Simulation summary

Within DFT-PBEsol, ordered NaTa0.5Nb0.5O3 (P4/mmm) (uniaxial strain ε = -1.5% along [100]) is found to have a mean atomic volume of 12.2 Å³/atom.
MgCdTe2 (R3m) was studied in DFT-PBEsol, where its mean atomic volume equals 33.8 Å³/atom.
Within DFT (r2SCAN), TaNbN2 (P3m1) (at 20 GPa) is found to have a mean atomic volume of 12.1 Å³/atom.
Within DFT (r2SCAN), ordered Si0.5Ge2.5N4 (Cc) (-0.8% isotropic strain within the (001) plane) is found to have a mean atomic volume of 11.9 Å³/atom.
La3TiAl2O9 (P4/mmm) (+2% isotropic strain within the (001) plane) was studied in DFT-PBEsol, where its mean atomic volume equals 11.5 Å³/atom.
ordered Ge0.125Si0.875 (P-43m) was studied in DFT (LDA), where its mean atomic volume equals 20.0 Å³/atom.
HfV4C3 (P63/mmc) (at a pressure of 5 GPa) was studied in DFT (r2SCAN), where its mean atomic volume equals 10.9 Å³/atom.
Within DFT-PBEsol, full-Heusler NbFe2Al (Fm-3m) (+0.75% isotropic strain within the (001) plane) is found to have a mean atomic volume of 12.7 Å³/atom.
In experiments on InN (P63mc), the volume is 15.39 Å³/atom (diffraction). Within PET-OMat-S+D3(BJ) (machine-learned potential), wurtzite indium(III) nitride is found to have a mean atomic volume of 15.8 Å³/atom.
Within DFT (r2SCAN), TiTaWVC2 (Pm) (uniaxial strain ε = +0.75% along [100]) is found to have a mean atomic volume of 12.5 Å³/atom.
Within GFN1-xTB (tight binding), tungsten triselenide (P-421m) (+0.8% isotropic strain within the (001) plane) (remark: doubtful: it relaxed to a cell whose proportions differ from the given one's by over 8%) is found to have a mean atomic volume of 33.3 Å³/atom.
Ge7C (P-43m) (+3% isotropic strain within the (001) plane) was studied in SevenNet-l3i5 (machine-learned potential), where its mean atomic volume equals 21.4 Å³/atom.
Bi3Sb3Se4S2 (P3m1) (at 4.5 GPa) was studied in r²SCAN+D3(BJ), where its mean atomic volume equals 25.5 Å³/atom.
When As (R-3m) is measured, the volume is 21.53 Å³/atom (diffraction). Within DFT-PBEsol, As (Pm-3m) is found to have a mean atomic volume of 19.6 Å³/atom.
MgZn5O6 (P31m) (-1% isotropic strain within the (10-10) plane) was studied in rigid-ion Morse (force field), where its mean atomic volume equals 11.6 Å³/atom.
Be2ZnH6 (C222) was studied in DFT (r2SCAN), where its mean atomic volume equals 10.0 Å³/atom.
Within PET-OMAD-S (machine-learned potential), TlReS4 (I41/amd) is found to have a mean atomic volume of 28.3 Å³/atom.
Within RPBE, LaAu3GaAl (P2/m) is found to have a mean atomic volume of 21.0 Å³/atom.
Within SevenNet-0 (machine-learned potential), LiAuS2 (C2/c) is found to have a mean atomic volume of 19.6 Å³/atom.
TiNb (Cmmm) was studied in DFT-PBE, where its mean atomic volume equals 17.5 Å³/atom.
Within revPBE, Co3PdFe2 (P3m1) is found to have a mean atomic volume of 12.4 Å³/atom.
Measurements on ZnS (R3m) find a volume of 19.85 Å³/atom (15-layer polytype, diffraction). 15R-zinc sulphide was studied in Stillinger-Weber (force field), where its mean atomic volume equals 19.7 Å³/atom.
Within DFT-PBEsol, In3P2Sb (P3m1) (-2% isotropic strain within the (0001) plane) is found to have a mean atomic volume of 27.3 Å³/atom.
Within CHGNet 0.3.0+D3(BJ) (machine-learned potential), ordered Hf0.5Zr0.5Se2 (P21/m) (remark: doubtful: it relaxed to a cell whose proportions differ from the given one's by over 8%) is found to have a mean atomic volume of 22.5 Å³/atom.
Within RPBE, Cd3Zn3S5Se (Pmm2) is found to have a mean atomic volume of 20.0 Å³/atom.
Within rev-vdW-DF2, Pt2InSb (Pmn21) is found to have a mean atomic volume of 20.2 Å³/atom.
V5CN4 (R-3m) was studied in PET-MAD-S 1.6 (machine-learned potential), where its mean atomic volume equals 8.7 Å³/atom.
LiFeC2O6 (R32) (+1.5% uniaxial strain along [0001]) was studied in DFT-PBE, where its mean atomic volume equals 10.2 Å³/atom.
In the lab, unstrained ZnAl2O4 (Fd-3m) shows a volume of 9.46 Å³/atom (diffraction). ZnAl2O4 spinel (Fd-3m) (+1.5% uniaxial strain along [111]) was studied in rigid-ion Morse (force field), where its mean atomic volume equals 9.4 Å³/atom.
Within DFT-PBEsol, Te2MoO9 (P-3m1) (at a pressure of 6 GPa) is found to have a mean atomic volume of 13.2 Å³/atom.
Within DFT-PBE, Ca2LaFeO6 (R-3) is found to have a mean atomic volume of 13.5 Å³/atom.
ordered Cd0.5Zn0.5S (R3m) (uniaxial strain ε = -2.4% along [0001]) was studied in Stillinger-Weber (force field), where its mean atomic volume equals 21.9 Å³/atom.